Relaxed structures from a DFT study of Fe on Zr's site in Pb2ZrTiO6 (R3m)

They can include metastable forms and reference structures, such as a clean host or a free molecule. Learned potentials proposed many of the starting structures, and made any amorphous part.

A periodic cell (FeO36Pb12Ti6Zr5, charge -2, atomic moments summing to 3.9 μB), relaxed in r2SCAN with forces of up to 0.20 eV/Å left:
60
Lattice="5.7339 -6.621 -4.7477 -2.867 8.2762 -4.7477 5.7339 6.621 4.7477" pbc="T T T"
O 4.213 2.394 -7.574
Ti 2.847 1.651 -6.243
O 4.287 0.812 -5.292
O 2.863 3.307 -5.286
O 4.339 5.716 -5.305
O 7.135 5.711 -5.331
O 1.459 5.848 -5.274
O 5.664 -1.709 -5.224
Pb 2.922 -1.61 -4.768
Pb 5.724 3.392 -4.785
Zr 5.773 -0.001 -3.889
Zr 2.825 4.956 -3.878
Zr 8.615 5.046 -3.93
O 5.711 1.757 -2.865
O 4.409 4.143 -2.866
O 7.129 4.053 -2.907
O 2.938 6.718 -2.878
O 4.222 9.088 -2.854
O 7.254 9.084 -2.854
O 7.233 -0.956 -2.845
O 4.195 -0.762 -2.849
O 1.312 4.095 -2.848
O 8.586 6.72 -2.845
O 1.524 9.002 -2.839
Pb 6.028 -3.437 -2.498
Pb 8.652 1.904 -2.483
Pb -0.032 7.026 -2.548
Pb 2.903 1.489 -2.37
Pb 5.667 6.606 -2.427
Ti 2.882 -1.73 -1.498
Ti 8.589 -1.588 -1.48
Ti 5.733 3.295 -1.509
Ti 0.023 3.358 -1.501
Ti 2.867 8.266 -1.5
O 10.012 2.441 -0.586
O 7.201 2.502 -0.576
O 5.734 4.977 -0.577
O 1.44 7.426 -0.553
O 4.323 7.457 -0.563
O 2.865 9.912 -0.565
O 8.591 -0.05 -0.494
O 2.88 0.002 -0.52
O 1.346 2.454 -0.547
O 4.375 2.494 -0.528
O 7.157 7.449 -0.541
O 4.373 12.41 -0.494
Pb 5.611 0.034 -0.03
Pb 0.132 0.19 -0.036
Pb 2.874 4.795 -0.005
Pb 5.696 9.884 -0.027
Fe 2.863 1.655 0.784
Zr 8.601 1.678 0.879
Zr 5.726 6.576 0.889
O 2.86 3.322 1.844
O 8.648 3.455 1.87
O 4.211 5.659 1.88
O 7.274 5.812 1.915
O 5.7 8.348 1.859
O 4.291 10.607 1.862
Pb 5.378 3.11 2.189

A periodic cell (FeO36Pb12Ti6Zr5, atomic moments summing to 3.9 μB), relaxed in r2SCAN with forces of up to 0.25 eV/Å left:
60
Lattice="5.7339 -6.621 -4.7477 -2.867 8.2762 -4.7477 5.7339 6.621 4.7477" pbc="T T T"
O 4.497 2.535 -7.764
O 2.981 0.162 -7.583
O 1.684 2.532 -7.62
Ti 2.737 1.595 -6.189
O 7.129 5.689 -5.353
O 5.578 -1.623 -5.303
O 4.296 0.875 -5.316
O 2.972 3.313 -5.326
O 4.374 5.718 -5.316
O 1.468 5.934 -5.262
Pb 3.031 -1.679 -4.817
Pb 5.598 3.345 -4.815
Zr 5.808 -0.008 -3.868
Zr 2.757 4.92 -3.928
Zr 8.521 5.071 -3.912
O 4.173 -0.745 -2.862
O 1.254 4.117 -2.864
O 2.974 6.705 -2.885
O 1.653 9.117 -2.893
O 7.243 -1.008 -2.846
O 5.64 1.745 -2.812
O 7.1 4.064 -2.791
O 4.359 4.154 -2.849
O 4.352 9.035 -2.758
Pb 6.068 -3.467 -2.562
Pb 8.694 1.907 -2.497
Pb 5.431 6.528 -2.484
Pb -0.128 6.755 -2.476
Pb 2.978 1.513 -2.439
Ti 2.865 -1.764 -1.543
Ti 8.605 -1.537 -1.454
Ti 0.005 3.346 -1.538
Ti 5.78 3.286 -1.484
Ti 2.835 8.266 -1.49
O 1.291 2.483 -0.566
O 9.925 2.577 -0.569
O 1.414 7.472 -0.559
O 8.623 -0.022 -0.479
O 4.226 2.485 -0.477
O 7.105 2.475 -0.472
O 5.634 4.94 -0.518
O 4.277 7.423 -0.532
O 7.153 7.47 -0.473
O 2.942 9.917 -0.52
O 2.95 0.148 -0.45
O 4.374 12.463 -0.445
Pb 5.626 -0.049 -0.079
Pb 0.249 0.171 -0.105
Pb 2.962 4.767 -0.096
Pb 5.505 9.873 -0.097
Fe 3.005 1.59 0.787
Zr 8.647 1.634 0.912
Zr 5.719 6.559 0.922
O 2.906 3.157 1.716
O 8.615 3.451 1.927
O 4.198 5.592 1.883
O 5.536 8.354 1.883
O 4.249 10.667 1.852
O 7.239 5.864 2.038
Pb 5.506 3.147 2.207

A periodic cell (FeO36Pb12Ti6Zr5, charge +2, atomic moments summing to 1.9 μB), relaxed in r2SCAN with forces of up to 0.27 eV/Å left:
60
Lattice="5.7339 -6.621 -4.7477 -2.867 8.2762 -4.7477 5.7339 6.621 4.7477" pbc="T T T"
O 4.453 2.41 -7.881
O 1.61 2.556 -7.607
Ti 2.752 1.611 -6.185
O 4.293 0.844 -5.36
O 5.768 -1.693 -5.284
O 2.9 3.325 -5.323
O 7.091 5.676 -5.336
O 4.327 5.774 -5.295
O 1.489 5.868 -5.315
Pb 2.91 -1.658 -4.786
Pb 5.728 3.33 -4.826
Zr 8.63 5.037 -3.955
Zr 5.785 0.01 -3.89
Zr 2.837 4.966 -3.868
O 1.306 9.174 -3.082
O 7.283 -0.956 -2.863
O 4.257 -0.828 -2.88
O 1.344 4.025 -2.864
O 2.765 6.782 -2.876
O 8.529 6.777 -2.875
O 1.585 -0.784 -2.804
O 5.747 1.772 -2.83
O 7.109 4.14 -2.847
O 4.418 4.196 -2.819
O 4.115 9.114 -2.809
Pb 2.433 11.331 -2.552
Pb 2.79 1.531 -2.49
Pb 8.616 1.91 -2.456
Pb 5.797 6.346 -2.484
Pb 0.007 6.878 -2.492
Pb 5.754 -3.325 -2.445
Ti 2.832 -1.727 -1.529
Ti -0.014 3.345 -1.501
Ti 5.714 3.252 -1.482
Ti 8.552 -1.53 -1.426
Ti 2.977 8.179 -1.444
O 3.012 0.134 -0.559
O 1.379 7.53 -0.611
O 2.807 9.921 -0.571
O 8.669 -0.01 -0.463
O 1.487 2.375 -0.532
O 4.288 2.516 -0.479
O 7.196 2.509 -0.533
O 10.046 2.485 -0.523
O 5.785 4.967 -0.545
O 4.277 7.421 -0.463
O 7.157 7.477 -0.474
O 4.389 12.491 -0.433
Pb 5.505 -0.037 -0.151
Pb -0.018 0.175 -0.068
Pb 2.817 4.759 -0.08
Pb 5.734 9.864 0.012
Fe 2.82 1.599 0.69
Zr 8.529 1.65 0.943
Zr 5.687 6.503 0.944
O 2.841 3.107 1.67
O 8.628 3.444 1.928
O 4.219 5.492 1.891
O 5.698 8.301 1.917
O 4.318 10.622 1.909

A periodic cell (FeO36Pb12Ti6Zr5, charge -4), relaxed in r2SCAN with forces of up to 0.17 eV/Å left:
60
Lattice="5.7339 -6.621 -4.7477 -2.867 8.2762 -4.7477 5.7339 6.621 4.7477" pbc="T T T"
O 4.145 2.77 -7.17
Ti 2.896 1.764 -6.228
O 4.248 0.768 -5.298
O 4.277 5.726 -5.31
O 7.062 5.752 -5.267
O 1.424 5.871 -5.209
O 5.701 -1.803 -5.147
O 2.627 3.278 -5.075
Pb 3.153 -1.761 -4.924
Pb 0.195 3.138 -4.825
Pb 5.773 3.415 -4.845
Zr 5.798 0.014 -3.962
Zr 2.84 4.988 -3.855
O 1.3 9.049 -2.998
O 4.239 -0.875 -2.94
O 4.397 4.161 -2.9
O 7.079 4.182 -2.895
O 8.501 6.705 -2.856
O 2.8 6.77 -2.85
O 7.19 -0.842 -2.811
O 5.659 1.76 -2.849
O 4.092 9.14 -2.844
Pb 6.09 -3.333 -2.653
O 1.381 4.042 -2.716
Pb -0.08 6.934 -2.725
O 7.138 9.059 -2.747
Pb 8.812 1.582 -2.46
Pb 6.055 6.578 -2.538
Pb 3.067 1.693 -2.388
Ti 2.951 -1.676 -1.622
Ti 5.827 3.33 -1.566
Ti 8.584 -1.636 -1.484
Ti 0.083 3.25 -1.48
Ti 2.918 8.199 -1.49
O 3.14 0.061 -0.746
O 4.334 2.706 -0.586
O 5.75 5.025 -0.583
O 1.387 7.513 -0.574
O 2.726 9.95 -0.599
O 8.546 0.02 -0.548
O 7.148 2.535 -0.545
O 9.938 2.489 -0.547
O 4.234 7.51 -0.478
O 7.05 7.503 -0.516
O 1.29 2.272 -0.419
O 4.37 12.57 -0.42
Pb 0.262 -0.148 -0.173
Pb 5.509 0.002 -0.09
Pb 2.963 4.722 -0.059
Fe 2.415 1.086 0.773
Zr 2.99 11.551 0.755
Zr 8.575 1.627 0.895
Zr 5.808 6.532 0.882
Pb 5.174 2.883 1.947
O 8.618 3.418 1.867
O 2.812 3.508 1.878
O 4.169 5.782 1.864
O 5.647 8.346 1.894
O 7.246 5.8 1.998
O 4.303 10.668 1.956

A periodic cell (FeO36Pb12Ti6Zr5, charge -4, atomic moments summing to 3.9 μB), relaxed in r2SCAN with forces of up to 0.19 eV/Å left:
60
Lattice="5.7339 -6.621 -4.7477 -2.867 8.2762 -4.7477 5.7339 6.621 4.7477" pbc="T T T"
O 4.223 2.425 -7.597
Pb 3.142 4.778 -7.231
Ti 2.814 1.625 -6.261
O 4.377 0.837 -5.292
O 2.946 3.345 -5.258
O 4.348 5.735 -5.286
O 7.158 5.725 -5.329
O 5.747 -1.725 -5.216
O 1.485 5.866 -5.245
Pb 5.675 3.366 -4.773
Zr 8.606 5.032 -3.954
Zr 5.73 -0.009 -3.914
Zr 2.801 4.953 -3.905
O 5.755 1.744 -2.852
O 7.158 4.031 -2.894
O 2.993 6.716 -2.872
O 8.649 6.696 -2.854
O 7.265 9.117 -2.863
O 7.242 -0.917 -2.835
O 4.198 -0.776 -2.846
O 1.334 4.1 -2.831
O 4.435 4.184 -2.845
O 1.532 9.033 -2.817
O 4.242 9.088 -2.845
Pb 8.561 1.901 -2.482
Pb 5.564 6.581 -2.457
Pb -0.104 7.026 -2.544
Pb 2.763 1.469 -2.408
Ti 2.884 -1.707 -1.516
Ti 8.573 -1.603 -1.506
Ti 0.002 3.345 -1.523
Ti 5.695 3.29 -1.535
Ti 2.839 8.263 -1.537
O 10.031 2.428 -0.591
O 7.247 2.507 -0.58
O 4.374 7.472 -0.551
O 2.912 9.925 -0.551
O 2.904 0.023 -0.535
O 8.604 -0.043 -0.497
O 1.361 2.449 -0.55
O 4.392 2.49 -0.489
O 5.811 4.995 -0.548
O 1.47 7.395 -0.534
O 7.191 7.447 -0.483
O 4.392 12.38 -0.477
Pb 5.566 0.035 -0.052
Pb 0.108 0.206 -0.02
Pb 2.751 4.776 -0.005
Pb 8.546 4.981 -0.017
Pb 5.622 9.887 -0.044
Fe 2.887 1.643 0.757
Zr 8.588 1.664 0.856
Zr 5.685 6.585 0.867
O 8.641 3.446 1.85
O 2.843 3.351 1.879
O 4.221 5.658 1.892
O 7.276 5.826 1.904
O 5.777 8.349 1.874
O 4.324 10.61 1.874
Pb 5.362 3.124 2.183

A periodic cell (FeO36Pb12Ti6Zr5, charge -3, atomic moments summing to 3.1 μB), relaxed in r2SCAN with forces of up to 0.13 eV/Å left:
60
Lattice="5.7339 -6.621 -4.7477 -2.867 8.2762 -4.7477 5.7339 6.621 4.7477" pbc="T T T"
O 4.224 2.432 -7.598
Ti 2.804 1.636 -6.254
O 4.35 0.848 -5.307
O 2.921 3.319 -5.275
O 4.36 5.71 -5.294
O 7.177 5.738 -5.332
O 1.494 5.881 -5.253
O 5.653 -1.713 -5.224
Pb 2.899 -1.628 -4.75
Pb 5.645 3.369 -4.776
Zr 5.758 -0.006 -3.912
Zr 2.773 4.946 -3.908
Zr 8.584 5.042 -3.924
O 4.173 -0.745 -2.863
O 5.714 1.748 -2.865
O 7.139 4.035 -2.881
O 4.417 4.151 -2.866
O 3.012 6.706 -2.87
O 7.221 -0.944 -2.838
O 1.312 4.114 -2.82
O 8.669 6.706 -2.828
O 1.555 9.019 -2.825
O 4.259 9.068 -2.839
O 7.269 9.087 -2.837
Pb -0.133 7.02 -2.564
Pb 6.036 -3.473 -2.511
Pb 8.608 1.894 -2.481
Pb 5.518 6.594 -2.483
Pb 2.886 1.505 -2.383
Ti 2.87 -1.71 -1.508
Ti 8.582 -1.605 -1.498
Ti 5.719 3.302 -1.519
Ti 0.016 3.354 -1.521
Ti 2.83 8.271 -1.529
O 10.013 2.425 -0.591
O 7.2 2.493 -0.568
O 5.721 4.97 -0.559
O 4.368 7.475 -0.562
O 2.916 9.916 -0.552
O 8.587 -0.054 -0.493
O 2.874 0.026 -0.526
O 1.338 2.46 -0.534
O 4.37 2.476 -0.534
O 1.476 7.399 -0.534
O 7.214 7.432 -0.489
O 4.397 12.367 -0.463
Pb 5.561 9.882 -0.065
Pb 5.625 0.034 -0.044
Pb 0.153 0.228 -0.049
Pb 2.853 4.808 0.001
Fe 2.902 1.653 0.77
Zr 8.607 1.662 0.866
Zr 5.726 6.596 0.877
O 2.882 3.343 1.866
O 8.674 3.436 1.865
O 4.208 5.674 1.873
O 7.244 5.772 1.921
O 5.733 8.348 1.874
O 4.297 10.591 1.867
Pb 5.4 3.157 2.198

A periodic cell (FeO36Pb12Ti6Zr5, charge -1, atomic moments summing to 4.8 μB), relaxed in r2SCAN with forces of up to 0.26 eV/Å left:
60
Lattice="5.7339 -6.621 -4.7477 -2.867 8.2762 -4.7477 5.7339 6.621 4.7477" pbc="T T T"
O 4.346 2.474 -7.668
O 2.986 0.121 -7.582
Ti 2.8 1.618 -6.225
O 5.648 -1.657 -5.287
O 4.333 0.868 -5.316
O 2.965 3.308 -5.309
O 1.411 5.84 -5.254
O 4.346 5.751 -5.292
O 7.162 5.765 -5.317
Pb 2.907 -1.66 -4.769
Pb 5.64 3.305 -4.81
Zr 5.762 -0.019 -3.878
Zr 2.789 4.935 -3.923
Zr 8.538 5.037 -3.883
O 4.146 -0.806 -2.871
O 1.309 4.063 -2.859
O 4.376 4.138 -2.867
O 2.991 6.693 -2.882
O 1.52 8.98 -2.89
O 4.241 9.063 -2.869
O 7.216 -0.948 -2.846
O 5.649 1.744 -2.841
O 7.095 4.053 -2.837
O 7.325 9.085 -2.83
Pb 6.091 -3.471 -2.558
Pb 8.679 1.831 -2.468
Pb 5.464 6.521 -2.498
Pb -0.095 6.865 -2.487
Pb 2.919 1.609 -2.342
Ti 2.925 -1.674 -1.501
Ti 8.618 -1.605 -1.485
Ti 5.737 3.276 -1.487
Ti 0.005 3.365 -1.515
Ti 2.834 8.3 -1.492
O 2.796 0.004 -0.552
O 1.335 2.474 -0.551
O 9.965 2.518 -0.576
O 5.657 4.955 -0.568
O 4.306 7.473 -0.575
O 2.918 9.923 -0.553
O 4.311 12.387 -0.552
O 8.564 -0.016 -0.533
O 4.249 2.478 -0.53
O 7.12 2.476 -0.519
O 7.207 7.443 -0.489
O 1.435 7.472 -0.538
Pb 0.278 0.162 -0.083
Pb 5.591 9.937 -0.055
Pb 5.764 0.036 -0.026
Pb 2.912 4.775 -0.026
Fe 3.017 1.635 0.937
Zr 8.675 1.638 0.895
Zr 5.706 6.612 0.864
O 2.8 3.316 1.834
O 4.3 10.643 1.843
O 8.548 3.414 1.882
O 4.196 5.662 1.863
O 7.161 5.697 1.909
O 5.614 8.346 1.887
Pb 5.82 3.395 2.287

A periodic cell (FeO36Pb12Ti6Zr5, charge +1, atomic moments summing to 2.8 μB), relaxed in r2SCAN:
60
Lattice="5.7339 -6.621 -4.7477 -2.867 8.2762 -4.7477 5.7339 6.621 4.7477" pbc="T T T"
O 4.49 2.506 -7.82
O 1.63 2.509 -7.593
Ti 2.724 1.591 -6.18
O 5.634 -1.669 -5.268
O 4.301 0.875 -5.341
O 2.949 3.322 -5.322
O 7.126 5.722 -5.317
O 4.35 5.755 -5.314
O 1.465 5.927 -5.256
Pb 3.091 -1.702 -4.839
Pb 5.626 3.32 -4.843
Zr 5.833 -0.006 -3.882
Zr 2.786 4.952 -3.915
Zr 8.558 5.034 -3.913
O 1.384 9.209 -3.082
O 4.2 -0.752 -2.875
O 4.384 4.212 -2.857
O 2.9 6.761 -2.87
O 7.251 -0.968 -2.829
O 5.646 1.77 -2.833
O 1.295 4.073 -2.841
O 7.085 4.116 -2.776
O 8.659 6.774 -2.842
O 4.185 9.107 -2.794
Pb 6.014 -3.422 -2.544
Pb 3.011 1.497 -2.49
Pb 8.763 1.866 -2.471
Pb 5.551 6.38 -2.515
Pb -0.093 6.842 -2.506
Ti 2.85 -1.764 -1.55
Ti 0.064 3.317 -1.488
Ti 5.796 3.272 -1.495
Ti 8.599 -1.529 -1.442
Ti 2.955 8.211 -1.438
O 1.386 7.513 -0.607
O 2.865 9.925 -0.553
O 8.634 -0.007 -0.47
O 2.941 0.177 -0.509
O 1.4 2.454 -0.477
O 4.195 2.524 -0.518
O 7.123 2.494 -0.48
O 9.972 2.538 -0.525
O 5.637 4.967 -0.535
O 4.269 7.444 -0.47
O 7.154 7.468 -0.448
O 4.381 12.451 -0.437
Pb 5.589 -0.048 -0.115
Pb 0.154 0.112 -0.08
Pb 2.988 4.751 -0.105
Pb 5.601 9.906 0.001
Fe 2.912 1.625 0.707
Zr 8.605 1.624 0.942
Zr 5.751 6.532 0.952
O 2.86 3.151 1.685
O 8.635 3.435 1.943
O 4.205 5.591 1.899
O 5.592 8.323 1.947
O 4.28 10.635 1.89
O 7.25 5.812 2.036
Pb 5.48 3.115 2.205

A periodic cell (FeO36Pb12Ti6Zr5, charge +2, atomic moments summing to 1.9 μB), relaxed in r2SCAN with forces of up to 0.19 eV/Å left:
60
Lattice="5.7339 -6.621 -4.7477 -2.867 8.2762 -4.7477 5.7339 6.621 4.7477" pbc="T T T"
O 4.468 2.371 -7.881
O 1.632 2.572 -7.615
Ti 2.793 1.624 -6.195
O 4.308 0.806 -5.367
O 5.897 -1.736 -5.255
O 2.936 3.311 -5.327
O 7.081 5.639 -5.329
O 1.412 5.743 -5.314
O 4.314 5.774 -5.341
Pb 5.809 3.399 -4.884
Pb 0.087 3.301 -4.779
Zr 5.75 0.015 -3.912
Zr 2.878 4.992 -3.892
Zr 8.66 5.049 -3.93
O 1.3 9.21 -3.074
O 4.288 -0.933 -2.88
O 7.307 -0.916 -2.884
O 1.427 3.984 -2.868
O 7.162 4.093 -2.862
O 2.724 6.801 -2.911
O 8.523 6.791 -2.896
O 5.772 1.746 -2.824
O 4.461 4.214 -2.836
O 4.138 9.093 -2.849
Pb 5.8 -3.293 -2.486
Pb 2.72 1.594 -2.501
Pb 8.494 1.874 -2.489
Pb 5.843 6.387 -2.48
Pb 0.082 6.97 -2.519
Ti -0.058 3.371 -1.551
Ti 2.894 -1.653 -1.516
Ti 8.594 -1.536 -1.451
Ti 5.666 3.26 -1.496
Ti 2.998 8.215 -1.452
O 3.026 0.042 -0.562
O 1.485 2.263 -0.559
O 7.161 2.455 -0.557
O 5.861 4.961 -0.554
O 1.402 7.548 -0.612
O 2.883 9.92 -0.562
O 4.287 12.491 -0.567
O 8.69 -0.02 -0.485
O 4.253 2.506 -0.507
O 10.038 2.511 -0.546
O 4.287 7.382 -0.517
O 7.158 7.505 -0.511
Pb 5.568 0.103 -0.109
Pb 0.026 0.2 -0.09
Pb 2.775 4.798 -0.097
Pb 8.559 4.938 -0.036
Fe 2.824 1.641 0.708
Zr 8.584 1.656 0.913
Zr 5.671 6.538 0.924
O 2.664 3.121 1.629
O 8.499 3.433 1.876
O 4.248 5.496 1.899
O 7.317 5.861 1.9
O 5.73 8.325 1.891
O 4.401 10.705 1.909
Pb 5.675 3.217 2.285

A periodic cell (FeO36Pb12Ti6Zr5, charge -1, atomic moments summing to 4.8 μB), relaxed in r2SCAN with forces of up to 0.17 eV/Å left:
60
Lattice="5.7339 -6.621 -4.7477 -2.867 8.2762 -4.7477 5.7339 6.621 4.7477" pbc="T T T"
O 4.322 2.402 -7.615
Ti 2.794 1.652 -6.202
O 4.281 0.844 -5.282
O 2.894 3.323 -5.28
O 4.33 5.747 -5.267
O 7.137 5.75 -5.298
O 1.465 5.823 -5.302
O 5.646 -1.673 -5.249
Pb 5.634 3.373 -4.786
Pb 2.943 -1.648 -4.742
Zr 5.769 0.02 -3.858
Zr 2.786 4.967 -3.85
Zr 8.553 5.026 -3.872
O 1.501 9.106 -2.871
O 7.216 -0.968 -2.834
O 4.217 -0.814 -2.843
O 5.67 1.768 -2.822
O 1.289 4.072 -2.829
O 4.354 4.15 -2.833
O 7.053 4.111 -2.835
O 2.884 6.737 -2.849
O 8.636 6.74 -2.819
O 4.222 9.069 -2.814
O 7.305 9.107 -2.839
Pb -0.121 6.886 -2.479
Pb 5.754 -3.298 -2.414
Pb 8.741 1.803 -2.446
Pb 5.575 6.547 -2.425
Pb 2.933 1.598 -2.308
Ti 2.826 -1.679 -1.466
Ti 8.573 -1.597 -1.456
Ti 5.754 3.289 -1.472
Ti 0.026 3.353 -1.463
Ti 2.846 8.266 -1.467
O 2.892 0.005 -0.51
O 8.588 -0.015 -0.508
O 1.391 2.466 -0.501
O 4.305 2.484 -0.512
O 7.159 2.514 -0.507
O 10.014 2.471 -0.54
O 5.665 4.979 -0.54
O 1.401 7.477 -0.55
O 4.276 7.468 -0.525
O 7.145 7.47 -0.513
O 2.869 9.933 -0.536
O 4.364 12.409 -0.449
Pb 5.591 0.058 -0.012
Pb 0.134 0.166 -0.008
Pb 2.9 4.798 0.014
Pb 5.61 9.927 -0.012
Fe 2.856 1.652 0.948
Zr 8.589 1.651 0.915
Zr 5.735 6.579 0.918
O 2.945 3.327 1.863
O 8.672 3.429 1.901
O 4.195 5.71 1.905
O 7.253 5.762 1.946
O 5.627 8.345 1.911
O 4.277 10.627 1.902
Pb 5.451 3.173 2.251

A periodic cell (FeO78Pb26Ti13Zr12, charge -2, atomic moments summing to 3.9 μB), relaxed in r2SCAN:
130
Lattice="11.4679 -3.3105 4.7477 8.6009 1.6552 -9.4954 2.867 8.2762 9.4954" pbc="T T T"
O 9.931 2.459 -7.62
Ti 8.622 1.671 -6.241
O 7.177 0.812 -5.322
O 10.035 0.83 -5.31
O 12.885 0.839 -5.314
O 15.765 0.825 -5.285
O 8.598 3.318 -5.323
Pb 11.496 3.298 -4.77
Zr 11.493 -0.003 -3.865
Zr 17.212 0.028 -3.888
Zr 8.602 4.95 -3.863
O 13.008 -0.875 -2.861
O 15.711 -0.902 -2.868
O 18.688 -0.932 -2.864
O 5.735 1.767 -2.882
O 11.499 1.758 -2.876
O 17.212 1.759 -2.855
O 7.073 4.109 -2.859
O 10.129 4.085 -2.868
O 12.835 4.09 -2.888
Pb 14.35 1.683 -2.421
Pb 11.421 6.645 -2.425
Pb 8.6 1.63 -2.326
Ti 14.324 -1.637 -1.491
Ti 5.729 3.325 -1.502
Ti 11.471 3.313 -1.5
Ti 17.21 3.318 -1.499
O 2.815 0.001 -0.563
O 14.368 0.006 -0.57
O 4.277 2.464 -0.579
O 7.108 2.472 -0.557
O 10.099 2.474 -0.553
O 12.941 2.49 -0.583
O 15.791 2.481 -0.564
O 18.664 2.52 -0.569
O 11.471 4.969 -0.566
O 17.199 4.982 -0.58
O 12.905 7.432 -0.574
O 10.054 7.454 -0.573
O 8.614 -0.004 -0.525
Pb 17.165 0.019 -0.019
Pb 5.868 0.122 -0.009
Pb 11.328 0.073 -0.001
Pb 8.611 4.829 -0.016
Pb 14.346 4.997 -0.012
Fe 8.601 1.682 0.814
Zr 2.884 1.667 0.884
Zr 14.31 1.681 0.891
Zr 11.461 6.611 0.886
O 11.498 -1.563 1.889
O 7.092 0.736 1.921
O 10.114 0.729 1.915
O 4.389 0.789 1.885
O 12.816 0.796 1.893
O 15.825 0.757 1.865
O 2.851 3.43 1.87
O 8.616 3.358 1.856
O 14.381 3.43 1.881
O 20.106 3.393 1.866
O 7.233 5.678 1.884
O 9.944 5.711 1.874
O 18.695 5.679 1.879
O 13.01 5.771 1.877
O 15.694 5.776 1.865
O 11.487 8.368 1.874
Pb 8.594 -1.276 2.224
Pb 6.037 3.185 2.234
Pb 11.152 3.156 2.222
Pb 14.316 -1.619 2.325
Pb 17.217 3.387 2.319
Pb 14.368 8.233 2.318
Pb 8.621 8.439 2.285
Ti 5.741 0.014 3.241
Ti 11.466 0.013 3.248
Ti 14.3 4.941 3.254
Ti 8.607 5.02 3.251
Ti 20.075 5.011 3.266
O 10.045 -0.85 4.201
O 12.906 -0.819 4.185
O 5.737 1.662 4.185
O 11.444 1.661 4.188
O 17.166 1.654 4.193
O 7.204 4.084 4.165
O 10.027 4.113 4.159
O 12.942 4.149 4.231
O 18.633 4.12 4.176
O 4.307 4.181 4.204
O 15.792 4.166 4.168
O 8.601 6.605 4.213
O 14.327 6.636 4.174
O 20.043 6.572 4.248
Pb 11.485 -3.299 4.72
Pb 8.603 1.713 4.724
Pb 14.328 1.676 4.723
Pb 17.242 6.612 4.711
Pb 5.701 6.653 4.729
Pb 11.495 6.682 4.731
Zr 5.73 3.333 5.607
Zr 11.473 3.346 5.607
Zr 17.222 3.302 5.623
Zr 8.599 8.289 5.632
O 7.254 2.441 6.623
O 12.946 2.425 6.624
O 9.947 2.456 6.614
O 15.634 2.507 6.609
O 5.793 5.074 6.617
O 11.469 5.094 6.62
O 17.216 5.061 6.617
O 4.367 7.366 6.609
O 7.064 7.438 6.632
O 10.129 7.436 6.646
O 12.808 7.439 6.632
Pb 11.507 0.069 7.062
Pb 14.376 4.898 7.063
Pb 8.558 4.962 7.08
Ti 14.377 1.634 7.996
Ti 5.733 6.636 8.01
Ti 11.473 6.618 8.008
O 12.911 0.821 8.918
O 14.317 3.322 8.913
O 7.163 5.79 8.926
O 10.038 5.808 8.936
O 12.92 5.819 8.934
O 15.801 5.753 8.93
O 18.661 5.811 8.917
Pb 11.468 3.276 9.488
Zr 8.624 4.997 10.384
Zr 14.31 4.981 10.383
O 12.82 4.066 11.38
O 8.596 6.717 11.401
